DFT results

Q: What does WC give for HfZrN2 [C2/m]?
A: The calculated energy band gap is 0.0 eV.

Q: What does PBE0@PBE give for HfGeO4 [Cmmm, no. 65]?
A: The calculated energy band gap is 4.3 eV.

Task: estimate the HSE06@PBE result for cubic BaCl2 [Fm-3m].
Answer: calculated energy band gap 6.7 eV

Task: estimate the HSE06@PBE result for Pb3S2Se [P-3m1, no. 164].
Answer: calculated energy band gap 0.6 eV

Q: What does SCAN give for ZrBrCl [P4/nmm, no. 129] (at the lattice parameters of TiBrCl)?
A: The calculated energy band gap is 0.0 eV.

Task: estimate the PBE+D3(BJ) result for WSe3 [P6/mmm, no. 191].
Answer: calculated energy band gap 0.0 eV

Task: estimate the GGA-PBEsol result for AlScLu2O6 [P4/mmm, no. 123].
Answer: calculated energy band gap 2.7 eV

Task: estimate the GW (G0W0@PBEsol) result for Sn3SiC4 [P-43m, no. 215] (+1.5% equibiaxial strain in (001)).
Answer: calculated energy band gap 2.0 eV

Task: estimate the HSE06 result for Ga2TeSe [P-6m2] (-2.4% uniaxial strain along [11-20]).
Answer: calculated energy band gap 0.9 eV
In the lab, GaTe0.5Se0.5 (alloy, monoclinic, C2/m) shows a band gap of 1.8 eV (nanostructure, photoluminescence).

Task: estimate the HSE06@PBE result for Hf2BiKO6 [P4/mmm, no. 123].
Answer: calculated energy band gap 3.7 eV

Q: What does GGA-PBE give for In3AlAs4 [P-43m, no. 215] (+3% shear deformation between [110] and [001]) (remark: doubtful: the gap is so narrow that the bands may be crossed or inverted)?
A: The calculated energy band gap is 0.0 eV.

Q: What does HSE03 give for a nanosheet of Sn2TiS6?
A: The calculated energy band gap is 1.2 eV.